Calculated properties

crystal  space group  system  functional  remark  result  experiment
CaIn2Zn3  P4/mmm  -  DFT-PBEsol  -  highest zone-centre vibration of the computed cell 186.2 cm⁻¹  -
As2BaO8Zr  P-3m1  -  DFT-PBEsol  -  bulk modulus 62 GPa  -
IKO6Sr2  R-3  under biaxial strain of +1.5% in the (11-20) plane, other dimensions fixed  DFT-PBEsol  -  lowest optical phonon at the zone centre (negative if imaginary) 102.0 cm⁻¹; mean electronic relative permittivity 3.284; long-wavelength refractive index (mean over directions) 1.812  -
Ga2HfZn  P4/mmm  -  DFT (r2SCAN)  -  formation energy -0.4 eV per atom  -
Mo3Nb3Pt2  R32  -  TM  doubtful: the average over energy may be far from the value at the Fermi level itself, and can even change the other way  density of states within about 0.2 eV of the Fermi level 1.222 states/eV per atom  -
SnS2  Pnnm  on the lattice of PbS2  vdW-DF2  -  calculated smallest direct gap 0.598 eV  unstrained SnS2 (P-3m1): smallest direct gap = 2.88 eV (optical measurement)
Ba2Nb2O7  C2/m  at 8 GPa  BEEF-vdW  -  volume 16 Å³ per atom  -
Ba2O5RbTa  Immm  -  DFT-PBEsol  doubtful  mean electron effective mass 1.53 electron masses  -
Br2CuH4O2  C2/m  -  HLE16  not the ground state  largest spin moment on one atom 0.429 μB  -
IrPdCuAl  F-43m  +1% uniaxial strain along [110]  DFT (r2SCAN)  -  density of states within about 0.2 eV of the Fermi level 0.355 states/eV per atom; mean Fermi velocity 5.739 10⁵ m/s; energy relative to the unstrained cell 0.902 meV/atom; uniaxial stress, positive in tension 2.213 GPa  -
In3AlSe6  R3  -0.75% biaxial strain in the (0001) plane  DFT (r2SCAN)  -  lowest optical phonon at the zone centre (negative if imaginary) 53.24 cm⁻¹  -
HfSe9Sn4Te  P3m1  -  rVV10  -  formation energy -0.4 eV per atom  -
AsLi2Ni4P3  Amm2  -  DFT-PBEsol  -  formation energy -0.6 eV per atom  -
CN2Nb6  P312  -  PET-OMAD-S (machine-learned potential)  without LO-TO splitting  highest zone-center phonon frequency 634 cm⁻¹  -
As2GeZn  Pna2_1  -  DFT (r2SCAN)  -  density 5.302 g/cm³; mean distance to the nearest neighbour 2.433 Å; lattice constant a 6.874 Å; lattice constant b 7.986 Å; lattice constant c 6.570 Å; mean distance from the As site to its 4 nearest neighbours 2.447 Å  As2GeZn (chalcopyrite, I-42d): density = 5.32 g/cm³
Ge2Si4Ti2W  C222  -  BEEF-vdW  -  volume 14 Å³ per atom  -
MoNb2Ru3  P4/mmm  -  PET-OMat-S (machine-learned potential)  -  elastic constant C44 51.02 GPa; Poisson's ratio (Hill average) 0.390; longitudinal speed of sound in a polycrystal 5.461 km/s; transverse speed of sound in a polycrystal 2.316 km/s; elastic Debye temperature 311.4 K  -
CaLaMg4  Imm2  on the lattice of CaLaIn4  DFT (r2SCAN)  -  calculated band gap 0.0 eV  -
Ba2CaO6W  C2/m  under uniaxial strain of -1% in the [001] direction  DFT (r2SCAN)  -  longest distance from Ba to its first shell of neighbours 3.155 Å; mean transverse strain 0.296 %  -
SrCdSn2P4  I-4  -  PET-OMat-S (machine-learned potential)  without LO-TO splitting  highest zone-center phonon frequency 325 cm⁻¹  -
F6NiZr  Fm-3m  +1.5% biaxial strain parallel to (001)  AM05  -  volume 16 Å³ per atom  -
C2In2LaN  P-3m1  -  DFT (r2SCAN)  -  lowest optical phonon at the zone centre (negative if imaginary) -201.4 cm⁻¹  -
BeZn4STe4  I-4  -  r2SCAN+D3(BJ)  -  volume 25 Å³ per atom  -
CuFr5O2Po  P4/mmm  under uniaxial strain of +1% in the [110] direction  r2SCAN+rVV10  -  energy relative to the unstrained cell 0.282 meV/atom; uniaxial stress, positive in tension 0.217 GPa  -